Task: estimate the r²SCAN result for V₈O₁₉Br [Cm, #8].
Answer: largest local magnetic moment (spin contribution) 0.303 Bohr magnetons

Q: What does HSE give for Re substituting for Zr (4-fold site) in Zr3GeO8 [I-42m] (16.7% Re) (remark: doubtful: differences from other cells or methods may come from unequal k-meshes, smearings or other settings)?
A: The largest local magnetic moment (spin contribution) is 1.720 Bohr magnetons.

Task: estimate the HSE12 result for orthorhombic perovskite SmRhO₃.
Answer: largest local magnetic moment (spin contribution) 4.880 Bohr magnetons

Task: estimate the r²SCAN result for Co2P2O7 [P21/c] (remark: not the ground state).
Answer: largest local magnetic moment (spin contribution) 2.656 Bohr magnetons

Task: estimate the LDA+U result for Co-åkermanite (Ca₂CoSi₂O₇).
Answer: largest local magnetic moment (spin contribution) 2.644 Bohr magnetons
As measured, Ca2CoSi2O7 (P-421m) has an ordered moment of 3.1 μB (for Co, give or take 0.2, at 2 K, by neutron diffraction, on a single crystal).

Task: estimate the GGA-PBEsol result for the (100) surface of Cs2ReFBr5 [I4mm] (3.7 Å film) (remark: not the ground state).
Answer: largest local magnetic moment (spin contribution) 1.504 Bohr magnetons

Task: estimate the r2SCAN+rVV10 result for NaRhF₆(001) surface [Fm3̄m, #225] (8.3 Å thin film).
Answer: largest local magnetic moment (spin contribution) 1.100 Bohr magnetons

Q: What does HISS give for CaCoF₄(001) surface [I4₁/a, #88] (10.9 Å thin film)?
A: The largest local magnetic moment (spin contribution) is 2.693 Bohr magnetons.